Calculated properties

HgSn2MgSe4 (P2/m, No. 10) by DFT-PBEsol -> a-axis lattice constant 7.011 Å, cell parameter along the b axis 4.079 Å, lattice parameter c 7.185 Å, D_calc 6.708 g cm⁻³, mean nearest-neighbour distance 2.833 Å, cell angle beta (conventional cell) 110.4 deg
Cd2GeTe4 (I-42m, No. 121) by DFT-r2SCAN -> a-axis lattice constant 6.556 Å, lattice parameter c 11.57 Å, D_calc 5.393 g cm⁻³, mean nearest-neighbour distance 2.672 Å
cubic Na3SbSe4 (I-43m, No. 217), at 6 gigapascals by DFT-PBEsol -> a-axis lattice constant 6.989 Å, D_calc 4.928 g cm⁻³, mean nearest-neighbour distance 2.639 Å, shortest Na–neighbor distance in the first coordination shell 2.892 Å, longest Na–neighbour distance in the first coordination sphere 2.892 Å, relative volume change -15.69 % [measured: Na3SbSe4 (I-43m) at ambient pressure: a = 7.48 Å (powder XRD)]
AgPt6Zr (P4/mmm, No. 123), (001) in-plane biaxial strain of -1.2% by DFT-r2SCAN -> a-axis lattice constant 3.951 Å, lattice parameter c 8.117 Å, D_calc 17.95 g cm⁻³, mean nearest-neighbour distance 2.794 Å, shortest Pt–neighbor distance in the first coordination shell 2.794 Å, longest Pt–neighbour distance in the first coordination sphere 2.846 Å
La4Ac2O8IBr (I4/mmm, No. 139) by DFT-r2SCAN -> a-axis lattice constant 5.902 Å, lattice parameter c 19.57 Å, D_calc 6.551 g cm⁻³, mean nearest-neighbour distance 2.531 Å
Pt3Se4Te2 (Cm), at 1.5 GPa by r2SCAN+D3(BJ) -> a-axis lattice constant 12.01 Å, cell parameter along the b axis 3.845 Å, lattice parameter c 8.304 Å, D_calc 10.03 g cm⁻³, mean nearest-neighbour distance 2.556 Å, shortest Pt–neighbor distance in the first coordination shell 2.505 Å
IrO3 (R-3c, No. 167), (11-20) in-plane biaxial strain of -1% by DFT-r2SCAN -> a-axis lattice constant 4.795 Å, lattice parameter c 12.66 Å, D_calc 9.429 g cm⁻³, mean nearest-neighbour distance 1.911 Å, shortest O–neighbor distance in the first coordination shell 1.909 Å, longest O–neighbour distance in the first coordination sphere 1.916 Å
SnCdCu2S2Se2 (Fmm2, No. 42) by DFT-HSE06 -> a-axis lattice constant 8.090 Å, cell parameter along the b axis 8.138 Å, lattice parameter c 11.23 Å, D_calc 5.211 g cm⁻³, mean nearest-neighbour distance 2.409 Å
RhGa2Al6 (P-62m) by DFT-r2SCAN -> a-axis lattice constant 6.910 Å, lattice parameter c 3.531 Å, D_calc 4.597 g cm⁻³, mean nearest-neighbour distance 2.555 Å
SnAg3Sr4 (Pmm2, No. 25), (001) in-plane biaxial strain of +2% by DFT-r2SCAN -> a-axis lattice constant 4.613 Å, cell parameter along the b axis 4.930 Å, lattice parameter c 11.76 Å, D_calc 4.922 g cm⁻³, mean nearest-neighbour distance 3.136 Å, shortest Sn–neighbor distance in the first coordination shell 2.956 Å
CrTa11 (Cmmm, No. 65) by DFT-r2SCAN -> a-axis lattice constant 4.635 Å, cell parameter along the b axis 13.87 Å, lattice parameter c 6.558 Å, D_calc 16.08 g cm⁻³, mean nearest-neighbour distance 2.788 Å, shortest Cr–neighbor distance in the first coordination shell 2.742 Å
CH4 (I-43m, No. 217), at 1.5 gigapascals by HSE06+D3 (remark: doubtful: two programs disagree under rVV10) -> a-axis lattice constant 4.241 Å, relative volume change -18.79 %
Lu8O8H7F (R3m, No. 160), at 5 gigapascals by DFT-HSE06 -> a-axis lattice constant 7.308 Å, lattice parameter c 17.91 Å, D_calc 9.345 g cm⁻³, mean nearest-neighbour distance 2.179 Å, shortest H–neighbor distance in the first coordination shell 2.194 Å, longest H–neighbour distance in the first coordination sphere 2.605 Å
Zr3GeO8 (I-42m), -0.8% uniaxial strain along [001] by DFT-HSE06 -> a-axis lattice constant 5.011 Å, lattice parameter c 10.37 Å, D_calc 6.048 g cm⁻³, mean nearest-neighbour distance 1.939 Å, shortest Zr–neighbor distance in the first coordination shell 2.043 Å, longest Zr–neighbour distance in the first coordination sphere 2.237 Å [measured: unstrained Zr3GeO8 (I-42m): a = 5.005, c = 10.55 Å (neutron diffraction)]
Ca2Pd3AgGa4 (P-4m2), -1% biaxial strain in the (001) plane by DFT-r2SCAN -> a-axis lattice constant 4.149 Å, lattice parameter c 11.05 Å, D_calc 6.862 g cm⁻³, mean nearest-neighbour distance 2.660 Å, shortest Ga–neighbor distance in the first coordination shell 2.500 Å, longest Ga–neighbour distance in the first coordination sphere 2.578 Å
AlGa2In3P6 (Pm, No. 6) by DFT-r2SCAN -> a-axis lattice constant 5.685 Å, cell parameter along the b axis 4.006 Å, lattice parameter c 12.05 Å, D_calc 4.216 g cm⁻³, mean nearest-neighbour distance 2.408 Å, cell angle beta (conventional cell) 90.03 deg